DFT results

Compound & Space group & System & Theory & Remark & Result & experimental value \\
\hline
monoclinic Berthollet's salt & - & - & PET-OMATPES (a learned potential that was trained on r²SCAN), at its own relaxed structure and not DFT's & - & volume 16.8 Å³/atom & volume 17.05 Å³/atom (diffraction) \\
CeS & Fm-3m & - & RPBE & - & formation energy -1.98 eV/atom & formation enthalpy -459.4 kJ/mol (298 K) \\
Na2ZnSn2S6 & Fdd2 & on the r2SCAN+rVV10 structure & r²SCANh & - & theoretical least direct gap 2.83 eV & band gap 2.71 eV (orthorhombic) \\
CdCl2-type cobalt dichloride & - & - & optB86b-vdW & in its own antiferromagnetic order & magnetic moment 0.00 μB/atom & - \\
NiNb2O6 & Pbcn & on the r2SCAN+U structure & HSE06 hybrid DFT & - & theoretical band gap 4.15 eV & band gap 2.2 eV (columbite-type orthorhombic) \\
hexagonal niobium diboride & - & - & r2SCAN meta-GGA & - & volume 9.2 Å³/atom & - \\
iridarsenite (IrAs2) & P21/c & on the r2SCAN structure & DD-r²SCANH with spin-orbit coupling & - & theoretical least direct gap 1.40 eV & - \\
calcite-type gallium orthoborate & - & - & PBE0 & - & lattice constant a 4.567 Å; lattice constant c 14.230 Å & a = 4.566, c = 14.176 Å (100 K, diffraction) \\
samarium(III) oxide & C2/m & on the r2SCAN structure & B3LYP & 4f levels left out & theoretical least direct gap 5.80 eV & Sm2O3 (B-form, C2/m): optical gap 5.04 eV (film, 298 K, UV absorption edge) \\
2H-tin(IV) sulfide & P$\bar{3}$m1 & - & optB88-vdW & without LO-TO splitting & highest zone-center phonon 323 cm-1 & highest zone-centre phonon 339 cm⁻¹ (single crystal, room-temperature far-infrared reflectivity) \\
gamma'-molybdenum monocarbide & - & - & PBE0 & - & bulk modulus 364 GPa & - \\
pyrite-type platinum diantimonide & Pa$\bar{3}$ & - & HSEsol & - & bulk modulus 135 GPa & - \\